Computed values

r²SCAN run on W15MoRh48 [Fmm2] finished: bulk modulus = 312 GPa
r²SCAN run on orthorhombic BaO3Pb finished: bulk modulus = 117 GPa
r2SCAN+rVV10 run on BaCu2Sb2 [P4/nmm, tetragonal] finished: bulk modulus = 67 GPa
r²SCAN run on GaIrLiMg [F-43m, cubic] finished: bulk modulus = 114 GPa
r2SCAN+rVV10 run on Co2Th2Tl [Cmmm, orthorhombic] finished: bulk modulus = 103 GPa
r2SCAN+rVV10 run on Sn5Te6 [C2/m, monoclinic] finished: bulk modulus = 38 GPa
r2SCAN+rVV10 run on melilite-type Ba2CdGe2O7 finished: bulk modulus = 77 GPa
r²SCAN run on W3Be2B2 [Immm] finished: bulk modulus = 300 GPa
r²SCAN run on Cu3Ir3S8 [R-3m, rhombohedral] finished: bulk modulus = 114 GPa
r²SCAN run on Au2InAlO4 [P-3m1] finished: bulk modulus = 161 GPa
r2SCAN+rVV10 run on CaGa2Te4 [Cccm, orthorhombic] finished: bulk modulus = 31 GPa
r²SCAN run on Al3Si [Pm-3m, cubic] finished: bulk modulus = 88 GPa
r²SCAN run on Ba2Zn(PO4)2 [C2/m] finished: bulk modulus = 67 GPa
r²SCAN run on Ge2Pt5 [C2/c, monoclinic] finished: bulk modulus = 193 GPa
r²SCAN run on OTl2Zr6 [Fm-3m, cubic] finished: bulk modulus = 120 GPa
r²SCAN run on Ge4Ni3Sc2 [Cmce, orthorhombic] finished: bulk modulus = 136 GPa
r²SCAN run on AuPd6Zr [P4/mmm, tetragonal] finished: bulk modulus = 176 GPa
r²SCAN run on La2Al3Si [Pmm2] finished: bulk modulus = 72 GPa
r²SCAN run on Lu3Tl [P63/mmc] finished: bulk modulus = 58 GPa
r2SCAN+rVV10 run on La2Sn5 [Cmmm, orthorhombic] finished: bulk modulus = 58 GPa
r2SCAN+rVV10 run on Li2O [Fm-3m, cubic] finished: bulk modulus = 89 GPa; vs experimental value: bulk modulus = 90 GPa (anti-fluorite)
r²SCAN run on Al15FeO32Sn8 [P1, triclinic] finished: bulk modulus = 64 GPa
GGA-PBEsol run on Mo2Sc5 [I4/mmm, tetragonal] finished: bulk modulus = 78 GPa
r²SCAN run on GaLiMo2O8 [P-1, triclinic] finished: bulk modulus = 61 GPa
r2SCAN+U run on alpha-MnMoO4-type CrO4V [C2/m, monoclinic] finished: bulk modulus = 163 GPa; vs experimental value: CrO4V (orthorhombic CrO4V-type (phase III), Cmcm): bulk modulus = 63 GPa (300 K, high-pressure powder XRD)
r²SCAN run on TbZn2Ga2 [I4/mmm] finished: bulk modulus = 89 GPa
r²SCAN run on AlPO4 [P21] finished: bulk modulus = 17 GPa; vs experimental value: AlPO4 (berlinite, P3121): bulk modulus = 29.3 GPa (298 K, adiabatic, constant electric field)
r2SCAN+rVV10 run on AlSiTe [R-3m, rhombohedral] finished: bulk modulus = 34 GPa
r2SCAN+rVV10 run on CdZn2O3 [Cc] finished: bulk modulus = 137 GPa
r2SCAN+rVV10 run on MgAuIn [F-43m] finished: bulk modulus = 77 GPa
r²SCAN run on As3CuSi16Sn12 [P1, triclinic] finished: bulk modulus = 66 GPa
r²SCAN run on Tl2Ti2O5 [C2/m] finished: bulk modulus = 72 GPa